GLLB-SC run on cubic perovskite KTaO3, -4.5% uniaxial deformation along [001] finished: calculated smallest direct gap = 4.986 eV [measured: unstrained KTaO3 (Pm-3m): smallest direct gap 4.15 eV (295 K, spectroscopic ellipsometry)]
GGA-PBEsol run on tetragonal PbTiO3 (space group P4mm), +2.4% biaxial strain in the (001) plane finished: calculated smallest direct gap = 1.865 eV
PBE+D2 run on Al1 N1, +0.75% uniaxial deformation along [11-20] finished: calculated smallest direct gap = 4.130 eV [measured: unstrained Al1 N1 (P63mc): band gap 6.02 eV (298 K, direct)]
PBE+D3(BJ) run on CsO3Br (space group R3m) finished: calculated smallest direct gap = 4.123 eV
GW (G₀W₀@PBE) run on B3 BeTe, biaxially strained by -0.8% in the (001) plane finished: calculated smallest direct gap = 4.601 eV [measured: unstrained BeTe (zinc blende, F-43m): smallest direct gap 4.1 eV (300 K, optical reflection)]
LDA run on In1 Na1 Se2 (space group R-3m), biaxially strained by -2.4% in the (0001) plane finished: calculated smallest direct gap = 1.086 eV
B3LYP run on Al2 As3 In1 (space group I-4m2) finished: calculated smallest direct gap = 2.240 eV
HSE06@PBE run on hexagonal CdTe finished: calculated smallest direct gap = 1.498 eV [measured: CdTe (P63mc): band gap 1.47 eV (film, UV-Vis absorption)]
PBEsol0 run on Al2 P1 Sb1 (space group P-4m2), -1% uniaxial deformation along [100] finished: calculated smallest direct gap = 1.835 eV
HSE run on C1 Si1 (space group P3m1), +2% uniaxial deformation along [1-100] finished: calculated smallest direct gap = 3.237 eV [measured: unstrained C1 Si1 (cubic, F-43m): smallest direct gap 6.0 eV (300 K)]
LDA run on Al1 B1 N1 P1 (space group P3m1), -0.5% uniaxial deformation along [11-20] finished: calculated smallest direct gap = 1.431 eV
GGA-PBEsol run on InAl3P4 (space group P-4m2), on the lattice of InGa3P4 finished: calculated smallest direct gap = 1.451 eV
HSE06@PBE run on Cs2AgSbCl6 double perovskite, biaxially strained by +2.4% in the (111) plane finished: calculated smallest direct gap = 3.247 eV
GW (G₀W₀@PBE) run on As1 In2 P1 (space group P-4m2) finished: calculated smallest direct gap = 0.588 eV
mBJ run on K3AuO (space group Pm-3m), -1.5% biaxial strain in the (001) plane, other dimensions held finished: calculated smallest direct gap = 1.754 eV
MS2 run on cubic Rb2S finished: calculated smallest direct gap = 2.779 eV